The (100) surface plane of rutile TiO2 in P4_2/mnm, tetragonal (6.9 Å slab) was studied in GGA-PBEsol, where its EA equals 5.65 eV. When TiO2 (rutile, P42/mnm) is measured, the electron affinity is 3.9 eV (approximate).
Within HSE06@PBE, a two-dimensional crystal of 4H-SnS2 (3L) is found to have an EA of 5.10 eV. Experimentally, SnS2 (P-3m1) has an electron affinity of 4.24 eV.
Within GGA-PBEsol, the (001) surface plane of Mg5Zn2O7 in C2/m, monoclinic (13.2 Å slab) is found to have an EA of 2.50 eV.
A two-dimensional crystal of BiSbTe3 in P2/m, monoclinic (2L) was studied in HSE, where its EA equals 4.25 eV.
Within GGA-PBEsol, the (10-10) surface plane of ScInGa2O6 in P-3m1, trigonal (8.6 Å slab) is found to have an EA of 4.54 eV.
Within r²SCAN, the (11-20) surface of In2GaAsSb2 in P3m1 (6.6 Å film) is found to have an EA of 4.43 eV.
A sheet of WSeTe in P63mc (1 layer) was studied in GGA-PBE (remark: doubtful), where its EA equals 3.08 eV.
The (010) surface plane of Cd2SiO4 in Pbam, orthorhombic (9.7 Å slab) was studied in GGA-PBE, where its EA equals 4.65 eV.
Within BLYP, the (001) surface of HfNbO4 in P21/c (10.6 Å film) is found to have an EA of 3.35 eV.
Within GGA-PBEsol, the (11-20) surface plane of ordered Ca0.5Ba0.5S in R-3m, rhombohedral (4.2 Å slab) is found to have an EA of 1.69 eV.
The (11-20) surface plane of ordered Ga0.5Al0.5Sb in R3m, rhombohedral (11.0 Å slab) was studied in PBEsol+D3, where its EA equals 4.00 eV.
A two-dimensional crystal of 3R-WS2 (3L) was studied in PBE+D3(BJ) (remark: doubtful), where its EA equals 4.04 eV.
A sheet of Hf2SnS5O was studied in RPBE (remark: doubtful), where its EA equals 4.91 eV.
Within GGA-PBEsol, the (11-20) surface of HfSiC2 in P3m1 (5.0 Å film) is found to have an EA of 3.27 eV.
Within LDA, the (010) surface plane of Ta2O5 in Pmmn, orthorhombic (13.0 Å slab) (remark: doubtful: the cell's symmetry or starting geometry may have kept it from a lower structure) is found to have an EA of 5.03 eV. In the lab, Ta2O5 (phase not stated) shows an electron affinity of 3.2 eV.
Within LDA, a two-dimensional crystal of ordered Hf0.5Zr0.5SSe in P2/m, monoclinic (thickness 1 layer) is found to have an EA of 5.51 eV.
The (11-20) surface plane of HgSnN2 in R3m, rhombohedral (5.4 Å slab) was studied in GGA-PBE, where its EA equals 4.95 eV.
The (001) surface plane of SrCaGe in Pnma, orthorhombic (18.4 Å slab) was studied in HSE06@PBE, where its EA equals 2.24 eV.
Within GGA-PBEsol, the (10-10) surface of HgS in P63mc (10.8 Å film) is found to have an EA of 5.02 eV.
The (11-20) surface plane of CdMnTe2 in P-3m1, trigonal (4.1 Å slab) was studied in GGA-PBEsol, where its EA equals 4.65 eV.
Within r²SCAN, a two-dimensional crystal of ordered In0.5Ga0.5Se in R3m, rhombohedral (3L) (remark: doubtful) is found to have an EA of 4.92 eV.
The (11-20) surface plane of LaAgO2 in R-3m, rhombohedral (7.7 Å slab) was studied in PBE+D3, where its EA equals 1.84 eV.
Within PW91, a two-dimensional crystal of As2Se3 is found to have an EA of 4.30 eV.
A sheet of alpha-GeSe in Pnma (2 layers) was studied in LDA, where its EA equals 3.86 eV. As measured, GeSe (Pnma) has an electron affinity of 4.27 eV (ionisation energy less the band gap).